Computed values

SevenNet-0 (machine-learned potential) predicts that Ce₂SnSiO₈ (space group I4̄m2) (-1% isotropic strain within the (110) plane) has a lowest optical phonon at the zone centre (negative if imaginary) of 77.53 cm⁻¹.
GGA-PBE predicts that CoNi3GeSi3 (space group Pm) (-1% biaxial strain in the (001) plane) has a calculated band gap of 0.00 eV.
r²SCAN gives an ultrathin sheet of ZrSnSe₂Te₂ (remark: doubtful) a work function of 5.34 eV.
PET-OMat-S (machine-learned potential) predicts that In₆AlSb₅As₂ (space group R3m) has an elastic constant C44 of 16.90 GPa, a Poisson's ratio (Hill average) of 0.292, a Vickers hardness (empirical estimate) of 2.951 GPa, a longitudinal speed of sound in a polycrystal of 3.576 km/s, a transverse speed of sound in a polycrystal of 1.937 km/s and an elastic Debye temperature of 199.5 K.
rev-vdW-DF2 predicts that FeVN2Cl2 (space group P-6m2) (+1% uniaxial strain along [1-100]) has a calculated band gap of 0.00 eV.
GGA-PBE predicts that stishovite (SiO2) (space group P42/mnm) has a bulk modulus of 270 GPa. In the lab, SiO2 (P42/mnm) shows a bulk modulus of 306 GPa (stishovite, 300 K).
LAK gives Na₂HfVO₄ (space group P4/mmm) a density of states within about 0.2 eV of the Fermi level of 0.223 states/eV per atom, a spin polarisation near the Fermi level of 70.22 % and a largest spin moment on one atom of 2.257 μB.
RPBE gives Ge5Si7 (space group Cm) (remark: doubtful) an electron effective mass of 0.30 m_e.
GGA-PBEsol predicts that HgZn₃S₄ (space group P4̄m2) (+1.2% isotropic strain within the (001) plane) (remark: without LO-TO splitting) has a highest zone-center phonon of 313 cm-1.
GGA-PBEsol predicts that β-nickel monoaluminide (using the NiMn cell parameters) (remark: without LO-TO splitting) has a highest zone-center phonon of 299 cm-1.
PET-OMat-S (machine-learned potential) gives Co₅Ru₃ (space group P6̄m2) a volume of 12.2 Å³/atom.
GGA-PBEsol predicts that orthorhombic barium chloride (space group Pnma) (+0.75% isotropic strain within the (100) plane) has an energy relative to the unstrained cell of 0.506 meV/atom and a mean in-plane stress, positive in tension of 0.409 GPa.
DFT-LDA predicts that Sr₂PbSnF₈ (space group P4mm) has a formation energy of -3.34 eV/atom.
r²SCAN gives Mn₂Fe₃Pd₇ (space group Fmmm) (remark: not the ground state) a calculated band gap of 0.00 eV.
RPBE gives Hf2ZrSnO8 (space group Pmm2) an electron effective mass of 0.53 m_e.
r²SCAN predicts that NdGeSi (space group Imma) (-4.5% isotropic strain within the (001) plane) (remark: doubtful) has a density of states within about 0.2 eV of the Fermi level of 0.670 states/eV per atom and a spin polarisation near the Fermi level of 41.61 %.
r²SCAN gives rutile WO2 (space group P42/mnm) (remark: doubtful: it includes the strain energy of another functional's geometry) a formation energy of -2.02 eV/atom. Experimentally, WO2 (P21/c) has a formation enthalpy of -589.9 kJ/mol (298 K).
Stillinger-Weber (force field) gives zinc-blende ZnSe (space group F-43m) (+2% uniaxial strain along [111], other dimensions held) an energy relative to the unstrained cell of 3.018 meV/atom and a uniaxial stress, positive in tension of 2.166 GPa.
r²SCAN predicts that Mg₃HgZn₂O₆ (space group P3m1) has an electron effective mass of 0.32 m_e.
GGA-PBEsol gives an ultrathin sheet of BiSbSe₂Te (biaxial strain ε∥ = +2.25%) an electron affinity of 5.07 eV.
SCAN gives SnSeTe (space group P3m1) a density of states within about 0.2 eV of the Fermi level of 0.470 states/eV per atom and a mean Fermi velocity of 7.110 10⁵ m/s.
MACE-MPA-0 (machine-learned potential) gives Sr₂HfZrO₆ (space group Pmm2) a lowest optical phonon at the zone centre (negative if imaginary) of 44.54 cm⁻¹.
GGA-PBEsol gives zinc-blende cadmium telluride (space group F4̄3m) (at a pressure of 3 GPa) a volume of 32.1 Å³/atom. Experimentally, CdTe (F-43m) at ambient pressure has a volume of 34.01 Å³/atom (diffraction).
GGA-PBEsol gives Pt2Ru2GeSi3 (space group Pm) (-1.5% biaxial strain in the (001) plane) a volume of 14.2 Å³/atom.
PBE+D3(BJ) gives In₂GaSbAs₂ (space group P3m1) a formation energy of -0.16 eV/atom.
PET-OMat-S (machine-learned potential) predicts that VAl₃O₆ (space group R3) (-3% isotropic strain within the (0001) plane) has an energy relative to the unstrained cell of 26.52 meV/atom and a mean in-plane stress, positive in tension of -15.97 GPa.
GGA-PBEsol gives CrTiCN (space group Cm) a lattice constant a of 5.061 Å, a lattice constant b of 2.991 Å, a lattice constant c of 5.043 Å, a density of 5.828 g/cm³, a mean distance to the nearest neighbour of 2.052 Å and a β of the conventional cell of 110.0 °.
HSE06@PBE predicts that Ge₄SSe₃ (space group Pm) (uniaxial strain ε = -0.5% along [001]) has a calculated band gap of 1.26 eV. As measured, GeS0.25Se0.75 (alloy, Pnma) has a band gap of 1.27 eV (nanostructure, diffuse reflectance).
GGA-PBE gives MnP-type iron monophosphide (space group Pnma) (-2% isotropic strain within the (010) plane) a volume of 11.1 Å³/atom. As measured, unstrained FeP (Pnma) has a volume of 11.80 Å³/atom (diffraction).
r²SCAN gives TaIr (space group P4/mmm) (remark: without LO-TO splitting) a highest zone-center phonon of 177 cm-1.
revPBE gives Ga₅AlP₃Sb₃ (space group R3) a calculated band gap of 0.00 eV.
r²SCAN predicts that Ni₃Nb₂O₈ (space group C2/c) has a magnetic moment of 0.00 μB/atom.